Compound; Space group; Case; Method; Remark; Result; observed
Al2 In1 P3; P6322, hexagonal; biaxially strained by -3.6% in the (10-10) plane; PET-OMAD-S (machine-learned potential); -; average volume per atom 17.0 Å^3/atom; -
ordered Si0.25Ge0.75O2; P1, triclinic; -; MACE-MPA-0+D3(BJ) (machine-learned potential); -; formation energy from the elements -2.09 eV atom⁻¹; -
Ag5 Ca1; P6/mmm, hexagonal; -; r2SCAN+SOC; -; density of electronic states g(E) within roughly 0.2 eV on either side of the Fermi level 0.373 states/eV per atom; -
Fe2 Si2 Zr1; I4/mmm, tetragonal; -; MGGAC; -; density of electronic states g(E) within roughly 0.2 eV on either side of the Fermi level 0.586 states/eV per atom; -
Ga2 In2 N3 Sb1; Amm2, orthorhombic; -; r2SCAN+SOC; -; average volume per atom 17.5 Å^3/atom; -
K2 O3 S1; P-3m1, trigonal; -; LDA; -; theoretical band-gap energy 4.80 eV; -
CuIn2SnBi; P3m1; -; MACE-MPA-0 (machine-learned potential); -; bulk elastic modulus 42 GPa; -
Bi1 In4 Sb3; I4mm, tetragonal; P = 0.5 GPa; PBEsol; "doubtful: it relaxed to a cell whose proportions differ from the given one's by over 8%; without LO-TO splitting"; maximum zone-center phonon frequency (no LO-TO splitting) 142 cm⁻¹; -
Ca4 O12 Pb1 Zr3; Im-3m, cubic; -; HSE06; -; formation energy from the elements -2.85 eV atom⁻¹; -
ordered Ba0.375Sr0.625Sn2; Pm, monoclinic; -; optB88-vdW; doubtful: it includes the strain energy of another functional's geometry; ΔE_mix vs. Pnma BaSn2 and Pnma SrSn2 23.72 meV atom⁻¹; -
Mo1 Pd1 Se4; P21/c, monoclinic; -; AM05; -; density of electronic states g(E) within roughly 0.4 eV on either side of the Fermi level 0.569 states/eV per atom; -
LiNbO3-type ZnGeO3; R3c; -; HSE06; doubtful: it includes the strain energy of another functional's geometry; total-energy difference E − E_R-3 72.38 meV atom⁻¹; -
TaPt2; Cmcm; +0.75% uniaxial strain along [100]; HSE06; -; average volume per atom 16.1 Å^3/atom; unstrained TaPt2 (Cmcm): volume = 15.90 Å³/atom (diffraction)
Cu2In; Fd-3m; -; r2SCAN+rVV10; -; formation energy from the elements -0.05 eV atom⁻¹; Cu2In (η, P63/mmc): formation enthalpy = -24 kJ/mol
Bi1 Li2 Sb1 Se4; P2/m, monoclinic; keeping the Li2BiSbS4 lattice; r2SCAN; -; theoretical Eg (direct) 0.921 eV; -
C3 Mo4 Ta1 V1; P3m1, trigonal; -; r2SCAN; -; theoretical band-gap energy 0.00 eV; -
Ba2 Lu1 O6 P1; Fm-3m, cubic; -; r2SCAN-L; doubtful; harmonic mean of the directional hole effective masses 1.860 mₑ; -
Cl4 Na1 O1 Ta1; C2, monoclinic; -; HSE06+D3(BJ); -; "theoretical Eg (direct) 4.151 eV; Hill-averaged shear modulus GH 13.29 GPa; Young's modulus (Voigt–Reuss–Hill average) 33.93 GPa; polycrystalline Poisson's ratio ν (Hill average) 0.277"; -
rhombohedral Al4C3; -; uniaxial strain ε = +2% along [11-20]; PBEsol; -; average volume per atom 11.6 Å^3/atom; unstrained Al4C3 (R-3m): volume = 11.42 Å³/atom (diffraction)
Hg1 In4 Se1 Te2; P2/m, monoclinic; P = 1 GPa; r2SCAN; -; "lattice parameter a 7.198 angstrom; lattice parameter b 4.306 angstrom; lattice constant c 7.571 angstrom; mass per unit volume 7.448 g/cm3; average nearest-neighbour interatomic distance 2.962 angstrom; minimum first-shell coordination distance d_min of Se 2.903 angstrom"; -
Cl6 In1 Sc1 Tl2; R3, rhombohedral; uniaxial strain ε = +1.5% along [1-100]; PBEsol; -; "strain energy 0.185 meV atom⁻¹; tension-positive uniaxial stress 0.132 GPa"; -
Ba1 Br1 Lu1 O6; P312, trigonal; P = 6 GPa; HSE06; -; theoretical Eg (direct) 3.026 eV; -
Ag1 Al4 Au1 Ca6; I4/mmm, tetragonal; -; r2SCAN; -; average volume per atom 25.1 Å^3/atom; -
C1 Mo1 N1 Nb1; R3m, rhombohedral; -; HSE06; without LO-TO splitting; maximum zone-center phonon frequency (no LO-TO splitting) 731 cm⁻¹; -
RbCaH2F; P4/mmm; -; PBEsol; -; "harmonic mean of the directional hole effective masses 0.793 mₑ; Hill-averaged shear modulus GH 22.86 GPa; Young's modulus (Voigt–Reuss–Hill average) 55.52 GPa; single-crystal elastic constant C11 57.18 GPa; single-crystal elastic constant C12 8.53 GPa"; -
Pd3 Zn1; Pm-3m, cubic; biaxially strained by -1.5% in the (001) plane; HSE12; -; "density of electronic states g(E) within roughly 0.2 eV on either side of the Fermi level 0.631 states/eV per atom; Fermi-surface average of vF 5.052 10⁵ m/s; strain energy -3.781 meV atom⁻¹; mean in-plane stress σ∥ (positive = tensile) 0.650 GPa"; -
Mg1 Na2 Se4 Si1; I-42m, tetragonal; keeping the MgAg2SiSe4 lattice; HISS+SOC; -; theoretical Eg (direct) 3.556 eV; -
Ba3ZnO4; R-3c; -; r2SCAN; -; "lattice parameter a 7.904 angstrom; lattice constant c 16.53 angstrom; mass per unit volume 6.030 g/cm3; average nearest-neighbour interatomic distance 2.316 angstrom; average distance between Zn and its 3 nearest neighbours 1.878 angstrom"; -
Ge1 P1 Ta2; Pc, monoclinic; -; LDA; doubtful: it includes the strain energy of another functional's geometry; formation energy from the elements -0.53 eV atom⁻¹; -
Nb2 Ta1 Ti1 W2; Cmmm, orthorhombic; -; GAM; -; theoretical band-gap energy 0.00 eV; -
CaSnPbTe3; Imm2; -; HSE06; -; theoretical Eg (direct) 1.397 eV; -
Sn2Pb3Se6; C2; -; r2SCAN; doubtful: the gap is so narrow that the bands may be inverted; electron effective mass m* 0.41 mₑ; -